Zr3SSeTe4 (P3m1) ((0001) biaxial strain, ε = +1%) was studied in hybrid DFT (HSE06), where its density of states within about 0.2 eV of the Fermi energy equals 0.089 states/eV per atom.
TiPtIn (P63/mmc) was studied in PBEsol+SOC, where its density of states within about 0.2 eV of the Fermi energy equals 0.695 states/eV per atom.
Within rVV10, CoPtSe4 (P2/m) is found to have a density of states within about 0.2 eV of the Fermi energy of 0.381 states/eV per atom, an arithmetic mean of the Voigt and Reuss shear moduli of 30.44 GPa, a Young's modulus (Voigt–Reuss–Hill average) of 78.56 GPa and a VRH Poisson's ratio of 0.290.
Within DFT (LDA), Ni3AuSn2 (P-3m1) is found to have a density of states within about 0.2 eV of the Fermi energy of 0.415 states/eV per atom.
V2Al3 (C2/m) (ε_[001] = +1%, uniaxial) was studied in DFT-PBEsol, where its density of states within about 0.2 eV of the Fermi energy equals 0.413 states/eV per atom, its E(ε) − E(0) equals 0.730 meV per atom and its uniaxial stress (+ tensile, − compressive) equals 1.671 GPa.
W2AuPd3 (Pmm2) was studied in MGGAC, where its density of states within about 0.2 eV of the Fermi energy equals 0.523 states/eV per atom.
Within hybrid DFT (HSE06), CaCu4Sb2 (R-3m) is found to have a density of states within about 0.2 eV of the Fermi energy of 0.151 states/eV per atom.
HfIr3 (Pm-3m) was studied in DFT (r2SCAN), where its density of states within about 0.2 eV of the Fermi energy equals 0.663 states/eV per atom and its mean Fermi velocity ⟨vF⟩ equals 5.067 10⁵ m/s.
Within r2SCAN-L, Zr4Si2CN (P-3m1) (constrained to the Ti4Si2CN lattice) is found to have a density of states within about 0.2 eV of the Fermi energy of 0.310 states/eV per atom.
Within hybrid DFT (HSE06), InLa2 (Cmcm) is found to have a density of states within about 0.2 eV of the Fermi energy of 0.786 states/eV per atom.
Within HISS+SOC, MgHfZn (P4/nmm) is found to have a density of states within about 0.2 eV of the Fermi energy of 0.426 states/eV per atom.
Within DFT (r2SCAN), BaAg5 (F-43m) is found to have a density of states within about 0.2 eV of the Fermi energy of 0.646 states/eV per atom.
Within SCAN, TiPdAu (I4mm) (-1.5% biaxial strain in the (110) plane, other dimensions held) is found to have a density of states within about 0.2 eV of the Fermi energy of 0.413 states/eV per atom, a mean Fermi velocity ⟨vF⟩ of 4.362 10⁵ m/s, an E(ε) − E(0) of 10.47 meV per atom and an average of the two in-plane principal stresses (tension taken as positive) of -7.764 GPa.
TaVRu2 (P4/mmm) (on the lattice of ZrVRu2) was studied in HSE12s, where its density of states within about 0.2 eV of the Fermi energy equals 0.313 states/eV per atom, its spin polarisation of the electronic states near the Fermi level equals 59.15 % and its largest atomic spin magnetic moment equals 2.062 μB.
Experimentally, MnSn2 (I4/mcm) has an ordered moment of 2.33 μB (for Mn). MnSn2 (P4/mmm) was studied in rSCAN (remark: not the ground state), where its density of states within about 0.2 eV of the Fermi energy equals 0.502 states/eV per atom, its mean Fermi velocity ⟨vF⟩ equals 7.405 10⁵ m/s, its spin polarisation of the electronic states near the Fermi level equals -17.54 % and its largest atomic spin magnetic moment equals 3.753 μB.
C2GeSi7 (Imm2) was studied in DFT (LDA), where its density of states within about 0.2 eV of the Fermi energy equals 0.069 states/eV per atom.
Within DFT-PBEsol, Nb6GaBi (Pm-3) is found to have a density of states within about 0.2 eV of the Fermi energy of 1.377 states/eV per atom.
Within DFT (LDA), TaTi3 (I4/mmm) is found to have a density of states within about 0.2 eV of the Fermi energy of 1.571 states/eV per atom and a mean Fermi velocity ⟨vF⟩ of 2.615 10⁵ m/s.
Within DFT (r2SCAN), Mo3Rh2Cu3 (P-4m2) is found to have a density of states within about 0.2 eV of the Fermi energy of 0.708 states/eV per atom.
MgRu2Ge2 (I4/mmm) was studied in HISS, where its density of states within about 0.2 eV of the Fermi energy equals 0.111 states/eV per atom, its arithmetic mean of the Voigt and Reuss shear moduli equals 43.63 GPa, its Young's modulus (Voigt–Reuss–Hill average) equals 119.5 GPa, its elastic stiffness constant C11 equals 222.0 GPa, its elastic stiffness constant C12 equals 131.1 GPa and its elastic stiffness constant C13 equals 111.7 GPa.
Within r2SCAN+SOC, Hf4SnPN2 (P-6m2) is found to have a density of states within about 0.2 eV of the Fermi energy of 0.270 states/eV per atom.
Experimentally, Fe0.6Ni0.4 (alloy, Fm-3m) has an ordered moment of 2.44 μB (polycrystal, for Fe, 298 K, disordered, neutron scattering). Fe3Ni2 (C2/m) was studied in hybrid DFT (HSE06), where its density of states within about 0.2 eV of the Fermi energy equals 0.348 states/eV per atom, its spin polarisation of the electronic states near the Fermi level equals -34.67 % and its largest atomic spin magnetic moment equals 3.143 μB.
La2Cd4Zn2GaSn (C222) was studied in MS1, where its density of states within about 0.2 eV of the Fermi energy equals 0.351 states/eV per atom.
Within DFT (LDA), VFeCoGe (F-43m) (on the lattice of VFeCoSi) is found to have a density of states within about 0.2 eV of the Fermi energy of 0.664 states/eV per atom, a mean Fermi velocity ⟨vF⟩ of 1.795 10⁵ m/s, a spin polarisation of the electronic states near the Fermi level of 68.33 % and a largest atomic spin magnetic moment of 0.949 μB.